First-principles data

With SCAN, we obtain for SrPbRhO4 (I4mm) (remark: doubtful: it includes the strain energy of another functional's geometry) a formation energy of -1.67 eV per atom.
Calculations on Pb2SnZr3O9 (P4/mmm) with PBEsol yield a formation energy of -2.47 eV per atom.
With WC, we obtain for NaSbSe2 (R-3m) a formation energy of -0.69 eV per atom.
With PBE+U, we obtain for Li3Mn2F7 (C2/c) a formation energy of -3.04 eV per atom.
With r2SCAN+rVV10, we obtain for Pt3PdGe2Si2 (Pm) (remark: doubtful: it includes the strain energy of another functional's geometry) a formation energy of -0.57 eV per atom.
With PBE+U, we obtain for CsCoCrF6 (C2/m) a formation energy of -2.89 eV per atom.
With r2SCAN+SOC, we obtain for AuInTe2 (R-3m) a formation energy of -0.18 eV per atom.
With MACE-MPA-0 (machine-learned potential), we obtain for BeHgS2 (R3m) a formation energy of -0.44 eV per atom.
With PBEsol, we obtain for GaVCSn (P3m1) (remark: doubtful: it includes the strain energy of another functional's geometry) a formation energy of 0.51 eV per atom.
In the lab, HGaO2 (Pnma) shows a formation enthalpy of -705.1 kJ/mol (powder, from solubility measurements and heat-capacity entropy). With MACE-MPA-0 (machine-learned potential), we obtain for HGaO2 (P213) a formation energy of -1.61 eV per atom.
With PBE, we obtain for ordered Sr0.5Ca0.5CdO2 (P4/mmm) a formation energy of -1.70 eV per atom.
With PBE, we obtain for LaCo2Ga2 (P4/nmm) a formation energy of -0.37 eV per atom.